DFT results

Crystal, Space group, System, measured, Theory, Remark, ω_max(Γ) [cm-1]
Li2AuHf, "F-43m, cubic", lattice parameters set to HfAuZn2 values, -, PBEsol, without LO-TO splitting, 402
Mg2GeO4, Fd-3m, "+2% biaxial strain in the (001) plane, other dimensions held", "unstrained Mg2GeO4 (Fd-3m): highest zone-centre phonon = 777 cm⁻¹ (powder, Raman)", r2SCAN, without LO-TO splitting, 735